crystal & symmetry & case & method & remark & result & experimental value \\
\hline
Sr$_3$CaIr$_2$O$_9$ & P2$_1$/c & - & DFT (r2SCAN) & - & average phonon frequency 309 cm⁻¹; Debye characteristic temperature from the first moment of the phonon spectrum 592 K; maximum phonon gap width Δω$_{max}$ 105 cm⁻¹; zero-point energy 57.4 meV per atom; isochoric specific heat capacity (298 K) 0.364 J/(g K) & - \\
Mo$_6$AlGe & Pm$\bar{3}$ & - & DFT (r2SCAN) & - & plasma frequency ω$_p$ 5.1 eV; v$_F$,rms 0.53 ×10⁶ m/s; spin-summed density of states at the Fermi energy 0.52 per eV per atom; electron-phonon coupling strength 0.48; transport electron-phonon coupling constant 0.47; energy below which phonons contribute 50% of the transport coupling constant λ$_{tr}$ 23 meV & - \\
SrBi$_2$F$_8$ & C2/m & hole transport & r²SCAN+SOC & - & Seebeck coefficient S at T = 900 K and doping concentration 1e+18 cm⁻³ 760 μV K⁻¹; Seebeck coefficient S at T = 900 K and doping concentration 1e+19 cm⁻³ 562 μV K⁻¹; Seebeck coefficient S at T = 900 K and doping concentration 1e+20 cm⁻³ 364 μV K⁻¹; Seebeck coefficient S at T = 900 K and doping concentration 1e+21 cm⁻³ 171 μV K⁻¹ & - \\
weberite-type La$_3$NbO$_7$ & Pnma & at 300 K & DFT (r2SCAN) & - & third-order force as a percentage of the second-order force for classical thermal displacements 15; 4ph percentage of the scattering rate of heat-carrying modes 18; percentage of lattice thermal conductivity from wave-like tunnelling 37 & - \\
K2NaAlAs2 & Ibam & - & r²SCAN+rVV10 & - & per-axis rms displacement of K atoms from equilibrium at 298 K 0.149 Å; per-axis rms displacement of Na atoms from equilibrium at 298 K 0.131 Å; per-axis rms displacement of Al atoms from equilibrium at 298 K 0.103 Å; per-axis rms displacement of As atoms from equilibrium at 298 K 0.107 Å & - \\
Cd$_2$GeSiP$_4$ & I$\bar{4}$ & - & DFT (r2SCAN) & - & largest linear electro-optic coefficient 4.39 pm/V; max. electro-optic FOM (n³r) 143 pm/V; maximum electro-optic figure of merit n³r/ε (ε along the field) 11.3 pm/V & - \\
InAlTeO$_6$ & P$\bar{3}$1c & electron carriers & HSE06+SOC & - & Seebeck coefficient S at T = 600 K and doping concentration 1e+18 cm⁻³ -432 μV K⁻¹; Seebeck coefficient S at T = 600 K and doping concentration 1e+19 cm⁻³ -239 μV K⁻¹; Seebeck coefficient S at T = 600 K and doping concentration 1e+20 cm⁻³ -84 μV K⁻¹ & - \\
BaAl2Ti2O8 & P-3 & at 600 K & DFT (r2SCAN) & - & Λ$_{median}$ of heat-carrying phonons 3.3 nm; median v$_g$ (heat carriers) 2.5 km/s; median relaxation time of heat-carrying phonons 1.6 ps & - \\
Sr6Mg23 & Fm-3m & - & DFT (r2SCAN) & - & per-axis rms displacement of Sr atoms from equilibrium at 298 K 0.125 Å; per-axis rms displacement of Mg atoms from equilibrium at 298 K 0.125 Å & - \\
2H-MoSeS & - & at 600 K & r²SCAN+rVV10 & - & Λ$_{median}$ of heat-carrying phonons 66 nm; median v$_g$ (heat carriers) 3.1 km/s; median relaxation time of heat-carrying phonons 17 ps & - \\
B33 HfNi & Cmcm & - & PBEsol+SOC & - & v$_F$,rms 0.38 ×10⁶ m/s; ω$_{log}$ 10 meV; coupling-weighted RMS phonon energy 14 meV; EPC constant λ × second moment of the phonon energy ⟨ω²⟩ 77 meV²; median phonon energy weighted by α²F(ω)/ω 12 meV; ħω_max 30 meV & - \\
Ti$_2$Pt$_2$InSb & I$\bar{4}$2d & hole transport & r²SCAN+SOC & The undoped crystal's own electrons and holes change the coefficient by 10 μV/K or more up to 10¹⁸ per cm³ at 600 K and up to 10¹⁹ at 900 K, and the second set's often at heavier doping and lower temperature too. Those values hang on the gap, and on giving electrons and holes the same relaxation time & Seebeck coefficient S at T = 300 K and doping concentration 1e+18 cm⁻³ 621 μV K⁻¹; Seebeck coefficient S at T = 300 K and doping concentration 1e+19 cm⁻³ 424 μV K⁻¹; Seebeck coefficient S at T = 300 K and doping concentration 1e+20 cm⁻³ 232 μV K⁻¹; Seebeck coefficient S at T = 300 K and doping concentration 1e+21 cm⁻³ 79 μV K⁻¹ & - \\
Cd4ZnSe5 & R3m & - & r²SCAN+rVV10 and r²SCAN & - & frequency ω of the strongest infrared-active mode 173 cm⁻¹; intensity of the strongest infrared line 525 km/mol; total infrared absorption intensity 1630 km/mol; largest ω$_{LO}$ among the polar modes 232 cm⁻¹ & - \\
SrGaAlS4 & P4/nbm & - & DFT (r2SCAN) & - & convex hull distance ΔE$_{hull}$ 21 meV per atom; atomisation energy per atom 4.38 eV atom⁻¹; theoretical density 3.11 g/cm^3 & - \\
Ba5SrTe6 & C2/m & at 600 K & r²SCAN+rVV10 & - & κ$_L$,a 2.8 W/mK; lattice thermal conductivity along [010] 2.7 W/mK; phonon thermal conductivity parallel to c 2.8 W/mK & - \\
WSe$_2$ & P$\bar{6}$m2 & - & r²SCAN+rVV10 and r²SCAN & - & frequency ω of the strongest infrared-active mode 248 cm⁻¹; intensity of the strongest infrared line 18.9 km/mol; total infrared absorption intensity 28.9 km/mol; largest ω$_{LO}$ among the polar modes 310 cm⁻¹ & - \\
Zn$_3$InAlO$_6$ & R3m & - & DFT (r2SCAN) & - & powder SHG coefficient 1.12 pm/V; d$_{max}$ for E(2ω) ∥ E(ω) 2.51 pm/V; nonlinear optical Miller delta δ$_M$ 0.048 pm/V & - \\
LaTaON$_2$ & Fmmm & - & DFT (r2SCAN) & has imaginary modes & high-frequency dielectric constant 10.1; refractive index 3.17; n$_{max}$ − n$_{min}$ 0.651; normal-incidence reflectivity from ε$_∞$ 0.271; electronic polarizability 11.8 Å³ per formula unit; largest ω$_{LO}$ among the polar modes 748 cm⁻¹ & - \\
Sr$_2$As$_6$O$_{11}$ & P1 & - & DFT (r2SCAN) & signs depend on the cell's orientation & d16 coefficient for second-harmonic generation 0.28 pm/V; d13 coefficient for second-harmonic generation -0.22 pm/V; d31 coefficient for second-harmonic generation 0.12 pm/V; d12 coefficient for second-harmonic generation -0.11 pm/V & - \\
AlAsO$_3$ & R$\bar{3}$ & electron carriers & r²SCAN+SOC & - & peak relaxation-time-normalized power factor at 300 K 24 ×10¹⁰ W/(m K² s); peak relaxation-time-normalized power factor at 600 K 45 ×10¹⁰ W/(m K² s); peak relaxation-time-normalized power factor at 900 K 60 ×10¹⁰ W/(m K² s) & - \\
Sc$_2$SeO$_6$ & P321 & - & DFT (r2SCAN) & - & Sc-projected mean phonon frequency 277 cm⁻¹; Se-projected mean phonon frequency 328 cm⁻¹; O-projected mean phonon frequency 470 cm⁻¹ & - \\
LuTaO$_4$ & I4$_1$/a & - & DFT (r2SCAN) & - & static dielectric constant 21.9 & LuTaO4 (M'-type fergusonite, P2/a, P2/c): static permittivity 16.2 (ceramic, 300 K, infrared reflectivity fit) \\
Y$_2$Se$_3$ & Fddd & electron carriers & r²SCAN+SOC & - & Seebeck coefficient S at T = 900 K and doping concentration 1e+18 cm⁻³ -642 μV K⁻¹; Seebeck coefficient S at T = 900 K and doping concentration 1e+19 cm⁻³ -445 μV K⁻¹; Seebeck coefficient S at T = 900 K and doping concentration 1e+20 cm⁻³ -251 μV K⁻¹; Seebeck coefficient S at T = 900 K and doping concentration 1e+21 cm⁻³ -86 μV K⁻¹ & - \\
HfTaMoO6 & P-31c & at 600 K & r²SCAN+U & - & a-axis κ$_{ph}$ within one 100 nm crystallite 4.1 W/mK; b-axis κ$_{ph}$ within one 100 nm crystallite 4.1 W/mK; grain-interior phonon thermal conductivity parallel to c at 100 nm grain size 3.0 W/mK & - \\
La$_6$TeO$_{12}$ & R$\bar{3}$ & at 600 K & DFT (r2SCAN) & - & κ$_L$,a 2.3 W/mK; lattice thermal conductivity along [010] 2.3 W/mK; phonon thermal conductivity parallel to c 2.7 W/mK & - \\
Rb$_3$NpO$_4$(OH)$_2$·3H$_2$O & C2/c & - & hybrid DFT (HSE06) & - & high-frequency dielectric constant 2.53; refractive index 1.59; n$_{max}$ − n$_{min}$ 0.084; normal-incidence reflectivity from ε$_∞$ 0.052; electronic polarizability 21.2 Å³ per formula unit & - \\
Y$_3$Fe$_2$Al$_3$O$_{12}$ garnet & - & at 600 K & r²SCAN+U & - & Λ$_{median}$ of heat-carrying phonons 34 nm; median v$_g$ (heat carriers) 4.1 km/s; median relaxation time of heat-carrying phonons 7.4 ps & - \\
NiPt$_3$O$_6$ & Cmmm & - & r²SCAN+U & - & minimum Pt–O interatomic distance 1.96 Å; minimum Ni–O interatomic distance 2.15 Å & - \\
NdPd2Si & Pnma & - & DFT (r2SCAN) & - & resistivity temperature coefficient α at 300 K 0.35 % per K; electrical resistivity at 77 K 18 micro-ohm cm; 300 K resistivity of a 8 nm line along the most conductive of the three axes 100 micro-ohm cm; 300 K current-weighted mean free path of conduction electrons 3.6 nm; transport relaxation time τ$_{tr}$ (Drude model, 300 K) 9.2 fs; electronic thermal conductivity from the Wiedemann–Franz law at 300 K 7.6 W/mK & - \\
wurtzite-derived Zn$_3$WN$_4$ & - & - & hybrid DFT (HSE06) & - & high-frequency dielectric constant 5.86; refractive index 2.42; n$_{max}$ − n$_{min}$ 0.088; normal-incidence reflectivity from ε$_∞$ 0.172; electronic polarizability 14.4 Å³ per formula unit & - \\
Ba$_3$Rh(BO$_3$)$_3$ & R$\bar{3}$ & - & DFT (r2SCAN) & without LO-TO splitting & highest optical phonon frequency at Γ 1281 cm⁻¹ & - \\
ZrGeTe$_4$ & Cmc2$_1$ & - & HSE06+SOC & - & Seebeck coefficient along a at zero doping and T = 300 K -225 μV K⁻¹; Seebeck coefficient along a at zero doping and T = 600 K -171 μV K⁻¹; Seebeck coefficient along a at zero doping and T = 900 K -92 μV K⁻¹; intrinsic S$_{bb}$(300 K) -224 μV K⁻¹; intrinsic S$_{bb}$(600 K) -99 μV K⁻¹; intrinsic S$_{bb}$(900 K) -58 μV K⁻¹ & - \\